AgInSe$_{2}$ (space group I4/mcm)
functional: PW91
volume per atom: 24.4 Å^3/atom
expt.: AgInSe2 (I-42d): volume = 27.27 Å³/atom (diffraction)

α-BeSO$_{4}$, -3% uniaxial strain along [110]
functional: DFT (r2SCAN)
volume per atom: 11.3 Å^3/atom
expt.: unstrained BeSO4 (I-4): volume = 11.59 Å³/atom (diffraction)